Task: estimate the PBE+D3 result for lacunar spinel GaMo₄S₈ in F4̄3m, No. 216.
Answer: calculated energy band gap 0.00 eV

Q: What does AM05 give for paraelectric SbSI?
A: The lattice constant a is 8.785 Å, the b lattice parameter is 4.048 Å and the cell parameter along the c axis is 10.870 Å.
In the lab, SbSI (Pnma) shows a = 8.533, b = 4.104, c = 10.142 Å (powder, 300 K, synchrotron XRD, on the paper's own axes).